Calculated properties

Task: estimate the DFT (PBE) result for ordered Sn0.25Si0.75O2 (Immm) (biaxially strained by -2% in the (001) plane).
Answer: d_max from O to its first coordination shell 2.017 Å and out-of-plane strain ε⊥ for the (001) orientation 0.611 %

Q: What does LAK give for ordered Ba0.5Ca0.5SnO3 (P4/mmm)?
A: The electron band mass is 0.24 m₀.

Q: What does SevenNet-0 (machine-learned potential) give for NiPt3Si4 (Pm)?
A: The formation energy is -0.64 eV per atom.

Task: estimate the SevenNet-l3i5 (machine-learned potential) result for Fe2RuPb (Fm-3m).
Answer: cell volume per atom 15.4 Å^3/atom

Task: estimate the rev-vdW-DF2 result for InPbS (R-3m) (at 2 GPa).
Answer: volume change -5.564 %

Q: What does DFT (PBE) give for ordered Sn0.25Si0.25Ge0.5 (C2/m)?
A: The minimum first-shell distance around Ge is 2.419 Å and the d_max from Ge to its first coordination shell is 2.687 Å.

Q: What does DFT (PBE) give for A7 antimony (biaxially strained by -0.5% in the (0001) plane) (remark: doubtful)?
A: The density of states N(E) averaged over approximately EF ± 0.2 eV is 0.074 states/eV per atom.

Q: What does DFT (PBEsol) give for CrHf4N6Nb (P-3m1) (+1.2% [0001] uniaxial strain)?
A: The density of states N(E) averaged over approximately EF ± 0.4 eV is 0.316 states/eV per atom, the spin polarisation in the vicinity of the Fermi level is -7.40 %, the largest local spin magnetic moment μ_spin is 1.905 Bohr magnetons and the tension-positive uniaxial stress is 3.365 GPa.

Task: estimate the DFT (PBEsol) result for Hf4Co7Ge6 (Im-3m) (-1.2% biaxial strain in the (110) plane).
Answer: E_strained − E_unstrained 5.005 meV per atom and average in-plane stress (σxx + σyy)/2 (tensile > 0) -4.995 GPa

Q: What does DFT (PBEsol) give for ordered Mg0.375Zn0.625Te (Pm)?
A: The harmonic mean of the directional hole effective masses is 0.273 m₀ and the energy difference ΔE with respect to the Pmm2 arrangement having 54% dissimilar-atom pairs is -3.091 meV per atom.

Task: estimate the DFT-LDA result for Cd3O6Sc2 (R3m).
Answer: formation energy -2.53 eV per atom

Task: estimate the PET-MAD-S 1.6 (machine-learned potential) result for Ag3AuCu2Sn2 (Pm).
Answer: incompressibility 92 GPa

Q: What does DFT (PBE) give for B2InN7Sc4 (Cm) (biaxially strained by +1% in the (001) plane)?
A: The unit-cell edge length a is 13.59 Å, the lattice parameter b is 3.047 Å, the c is 8.344 Å, the density is 4.106 g/cc, the average nearest-neighbor distance is 1.872 Å and the minimum first-shell distance around B is 1.379 Å.

As measured, unstrained Ca3NSb (Pm-3m) has a volume of 22.87 Å³/atom (diffraction).
Q: What does PET-OMat-S (machine-learned potential) give for antiperovskite Ca3NSb (+2% [110] uniaxial strain)?
A: The cell volume per atom is 23.5 Å^3/atom.

Task: estimate the r²SCAN+rVV10 result for ordered AlP0.25As0.75 (Amm2) (+1.8% shear, axes [001] and [010]).
Answer: E_strained − E_unstrained 1.341 meV per atom and stress in shear 1.082 GPa

Q: What does DFT (PBEsol) give for t-hafnium oxide?
A: The elastic stiffness coefficient c44 is 30.20 GPa.